DFT results

crystal	space group	case	functional	atomic volume [Å³ per atom]	observed
MgCdVO4	Cm	-	revPBE0	12	-
Ti2TaIr	P42/mmc	-	r²SCAN-L	16	-
Sc4BiSb3Se4	I4mm	-	DFT-r2SCAN	25	-
MgRh2In	Fm-3m	-	DFT-r2SCAN	16	-
Mo6RuNi	Pm-3	-	rev-vdW-DF2	15	-
NbZr2CN2	I4mm	-	DFT-r2SCAN	12	-
Mg2TiGa	P4/mmm	-	DFT-r2SCAN	18	-
CaAu2AgZn2	P-3m1	under biaxial strain of -1% in the (0001) plane	BEEF-vdW	20	-
YCrF6	R-3	-	r²SCAN50	17	-
Cd3Hg2Zn3S8	P3m1	at p = 3 GPa	PET-MAD-S 1.6+D3(BJ) (machine-learned potential)	22	-
SiP	R-3m	at 4.5 GPa	SevenNet-l3i5+D3(BJ) (machine-learned potential)	19	SiP (Cmc21) at ambient pressure: volume = 20.64 Å³/atom (293 K, diffraction)
cotunnite-type MgH2	-	-	DFT-PBEsol	8	MgH2 (P42/mnm): volume = 10.27 Å³/atom (diffraction)